We ran PBEsol on a (100)-oriented surface of PbFCl-type BaFCl (6.5 Å film) and found that its calculated E$_{g}$^dir is 4.700 eV.
We ran r2SCAN on SiC$_{3}$ (space group #44) and found that its density is 3.289 g cm⁻³, its ⟨d$_{NN}$⟩ is 1.627 angstrom, its cell parameter a is 2.792 angstrom, its b-axis length is 9.429 angstrom, its unit-cell edge length c is 4.920 angstrom and its average distance d$_{avg}$ from Si to the 4 nearest atoms is 1.866 angstrom.
We ran LDA on a Sc$_\text{W}$ center in WMoSe$_{4}$ (space group #164) (1 in 6) (remark: doubtful) and found that its M$_{tot}$ per cell is 0.001 Bohr magnetons and its max. atomic spin moment m$_{s}$ is 0.000 Bohr magnetons.
We ran optB88-vdW on a 2D sheet of MoReS$_{4}$ (space group #51) (1 layer) and found that its energy of cleavage is 0.5 J/m2.
We ran vdW-DF-cx on a (001) film of MoPt (about 10 Å thick ({10-10} on the underlying hexagonal axes)) and found that its average DOS within approximately ±0.2 eV of the Fermi level is 0.919 states/eV per atom.
We ran rSCAN on a Te$_\text{S}$ center in spinel Co$_{3}$S$_{4}$ (12.5% Te) and found that its average DOS within approximately ±0.4 eV of the Fermi level is 0.593 states/eV per atom.
When Bi substituting for As in Ag3AsS4 (space group P-43m) (1 in 4) is calculated with r2SCAN, the energy of substitution is 0.4 eV.
When the (110) surface of CoNiCu2 (space group Pmmm) (6.1 Å film) is calculated with PBEsol, the calculated band gap is 0.0 eV.
When SnO (space group #31) is calculated with rev-vdW-DF2, the E$_{form}$ is -1.4 eV/atom. Measurements on SnO (tetragonal, P4/nmm) find a formation enthalpy of -286 kJ/mol.
We ran PBEsol on the (11-20) surface of In2PSb (space group R3m) (4.4 Å film) and found that its valence band maximum below the vacuum level is 5.1 eV.
We ran PBEsol on a (001)-oriented surface of CrB-type HfNi (6.0 Å film) and found that its workfunction is 4.0 eV.
We ran r2SCAN+rVV10 on BiSbSe$_{2}$I$_{2}$ (space group #26) (remark: doubtful) and found that its directional harmonic mean hole mass ⟨1/m$_{h}$*⟩⁻¹ is 0.651 m0.
When HfTiN$_{2}$Cl$_{2}$ (space group #25) is calculated with LDA (remark: doubtful), the directional harmonic mean hole mass ⟨1/m$_{h}$*⟩⁻¹ is 0.406 m0.
When InAl$_{4}$GaN$_{6}$ (space group #6) is calculated with TPSS, the volume per atom is 12 Å³ per atom.
When a (001)-oriented surface of anatase HfO$_{2}$ (space group #141) (13.2 Å film) is calculated with PBEsol, the E$_{vac}$ − E$_{CBM}$ is 2.5 eV. Measurements on HfO2 (phase not stated) find an electron affinity of 2.7 eV.
When W$_{2}$Mo$_{2}$S$_{5}$Se$_{3}$ (space group #8) is calculated with HSE06@PBE, the calculated E$_{g}$^dir is 2.090 eV.
We ran HSE06@PBE on a (100)-oriented surface of perovskite BaZrS$_{3}$ (space group #62) (3.5 Å film) and found that its calculated band gap is 1.9 eV. Experimentally, bulk BaZrS3 (Pnma) has a band gap of 1.92 eV (single crystal, 295 K, band-to-band photoluminescence).
When a (11-20)-oriented surface of In$_{4}$GaSb$_{5}$ (space group #160) (6.8 Å film) is calculated with PBEsol, the ⟨d$_{NN}$⟩ is 2.770 angstrom, the vertical distance between the film's topmost and bottommost nuclei is 5.191 angstrom and the minimum nearest-neighbour distance is 2.628 angstrom.
We ran PBEsol on the (100) surface of Ti4CN (space group I-4m2) (8.3 Å film) and found that its ⟨d$_{NN}$⟩ is 2.035 angstrom, its vertical distance between the film's topmost and bottommost nuclei is 6.475 angstrom and its minimum nearest-neighbour distance is 1.995 angstrom.
When a (0001)-oriented surface of hcp Al (space group #194) (4.7 Å film) is calculated with PBE (remark: doubtful), the average DOS within approximately ±0.2 eV of the Fermi level is 0.606 states/eV per atom.
We ran HSE06@PBE on a (100)-oriented surface of HfZrO$_{4}$ (space group #59) (5.4 Å film) and found that its calculated E$_{g}$^dir is 4.318 eV.
We ran PBEsol on SrEuSi$_{4}$ (space group #119) (remark: doubtful) and found that its average DOS within approximately ±0.4 eV of the Fermi level is 1.018 states/eV per atom.
When a (11-20)-oriented surface of Au$_{3}$AgIn (space group #156) (9.2 Å film) is calculated with PBE, the ⟨d$_{NN}$⟩ is 2.792 angstrom, the vertical distance between the film's topmost and bottommost nuclei is 6.960 angstrom and the minimum nearest-neighbour distance is 2.750 angstrom.
When a Se$_\text{Pb}^{0}$ center in rock-salt PbSe (32-atom cell) is calculated with PBE (remark: doubtful), the M$_{tot}$ per cell is 0.174 Bohr magnetons and the max. atomic spin moment m$_{s}$ is 0.058 Bohr magnetons.
When a (11-20)-oriented surface of KCaCO$_{3}$F (space group #187) (12.7 Å film) is calculated with PBE+D3(BJ), the valence band maximum below the vacuum level is 5.6 eV.
We ran BLYP on a (0001)-oriented surface of C40 CrSi$_{2}$ (space group #180) (6.4 Å film) (remark: doubtful) and found that its workfunction is 3.9 eV. In experiments on CrSi2 (P6222), the work function is 3.9 eV (approximate mid-value of reported values).
When a neutral Al vacancy (VAl) (site 2 of 2) in monoclinic Al$_{2}$GaInO$_{6}$ (space group Cm) (30-atom cell, from the pure elements) is calculated with MACE-MPA-0 (machine-learned potential) (remark: doubtful: it relaxed to a cell whose proportions differ from the given one's by over 8%), the defect formation energy is 11.2 eV.
We ran PBE+D4 on a (0001)-oriented surface of alpha-Ga$_{2}$O$_{3}$ (9.0 Å film) and found that its valence band maximum below the vacuum level is 6.9 eV.
When a (001)-oriented surface of rock-salt CaTe (space group #225) (15.7 Å film) is calculated with r2SCAN, the E$_{vac}$ − E$_{CBM}$ is 2.8 eV. As measured, CaTe (Fm-3m) has an electron affinity of 3.53 eV (temperature dependence of conductivity and thermionic emission).
We ran HSEsol on a (11-20)-oriented surface of GaAlNP (space group #160) (5.3 Å film) and found that its valence band maximum below the vacuum level is 5.9 eV.
When TaVP$_{2}$ (space group #44) is calculated with PBE, the E$_{form}$ is -0.9 eV/atom.
We ran revPBE on a (100)-oriented surface of ZrAgZnC$_{2}$ (space group #119) (8.1 Å film) and found that its average DOS within approximately ±0.2 eV of the Fermi level is 0.289 states/eV per atom.